Task: estimate the optB86b-vdW result for tetraindium triselenide (Pnnm).
Answer: unit-cell edge length a 12.381 angstrom, b 15.251 angstrom and lattice constant c 4.143 angstrom
Experimentally, it has a = 15.287, b = 12.306, c = 4.08 Å (powder X-ray diffraction, on the paper's own axes).

Q: What does r2SCANh give for CdI2-type VCl2 (P-3m1)?
A: The unit-cell edge length a is 3.592 angstrom and the lattice constant c is 6.092 angstrom.
Measurements on it find a = 3.6, c = 5.84 Å (CdI2 type, 298 K).

Q: What does optB88-vdW give for 1T-zirconium diselenide (P-3m1)?
A: The unit-cell edge length a is 3.793 angstrom and the lattice constant c is 6.204 angstrom.
Measurements on it find a = 3.79, c = 6.18 Å (CdI2 type).

Q: What does OFR2 give for Ga<sub>2</sub>Sn<sub>2</sub>S<sub>5</sub> (Pna2<sub>1</sub>)?
A: The unit-cell edge length a is 12.373 angstrom, the b is 6.235 angstrom and the lattice constant c is 10.845 angstrom.
In experiments on it, a = 12.41, b = 6.22, c = 10.88 Å (diffraction, on the paper's own axes).

Task: estimate the DFT (PBE) result for D019 lanthanum trialuminide.
Answer: unit-cell edge length a 6.703 angstrom and lattice constant c 4.601 angstrom
In the lab, it shows a = 6.662, c = 4.609 Å (hexagonal, Mg3Cd type).

Task: estimate the DFT (PBE) result for HfAu3 (Pmmn).
Answer: unit-cell edge length a 4.862 angstrom, b 6.102 angstrom and lattice constant c 4.947 angstrom

Task: estimate the vdW-DF-cx result for B2 zirconium cobalt (Pm-3m).
Answer: unit-cell edge length a 3.141 angstrom
In experiments on it, a = 3.196 Å (X-ray diffraction).

Task: estimate the optB88-vdW result for gamma-tungsten trioxide.
Answer: unit-cell edge length a 7.470 angstrom, b 7.423 angstrom, lattice constant c 10.550 angstrom and angle β between lattice vectors a and c 133.64 deg
In the lab, it shows a = 7.297, b = 7.528, c = 7.68 Å (monoclinic, powder, P21/n setting, XRD Rietveld refinement, on the paper's own axes).

Q: What does r2SCAN+D3 give for half-Heusler HfNiSn (F-43m)?
A: The unit-cell edge length a is 6.050 angstrom.
Experimentally, it has a = 6.076 Å (laboratory powder XRD).

Q: What does BEEF-vdW give for Ru<sub>3</sub>Sn<sub>7</sub> (Im-3m)?
A: The unit-cell edge length a is 9.524 angstrom.
Experiment gives Ru3Sn7 (Im-3m) a = 9.35 Å (D8f).

Q: What does DFT (r2SCAN) give for rock-salt EuS (Fm-3m)?
A: The unit-cell edge length a is 5.874 angstrom.
Measurements on it find a = 5.969 Å (rock salt).

Task: estimate the r2SCANh result for cesium thiocyanate (Pnma).
Answer: unit-cell edge length a 8.047 angstrom, b 6.312 angstrom and lattice constant c 8.407 angstrom
In experiments on it, a = 7.978, b = 6.332, c = 8.332 Å (diffraction, on the paper's own axes).

Q: What does MS2 give for NaCrSi2O6 (C2/c)?
A: The unit-cell edge length a is 9.598 angstrom, the b is 8.704 angstrom, the lattice constant c is 5.272 angstrom and the angle β between lattice vectors a and c is 107.66 deg.
In experiments on it, a = 9.567, b = 8.695, c = 5.263 Å (10 K, neutron powder diffraction, on the paper's own axes).

Task: estimate the rev-vdW-DF2 result for lithium (Im-3m).
Answer: unit-cell edge length a 3.430 angstrom
As measured, Li (Im-3m) has a = 3.491 Å.

Task: estimate the HSEsol result for NaFeO2 (Pna21).
Answer: unit-cell edge length a 5.644 angstrom, b 7.036 angstrom and lattice constant c 5.345 angstrom
As measured, it has a = 5.672, b = 7.136, c = 5.377 Å (diffraction, on the paper's own axes).

Q: What does B3LYP give for 1T-NiTe2 (P-3m1)?
A: The unit-cell edge length a is 3.908 angstrom and the lattice constant c is 5.932 angstrom.
Experiment gives it a = 3.869, c = 5.308 Å (melonite, cadmium iodide type).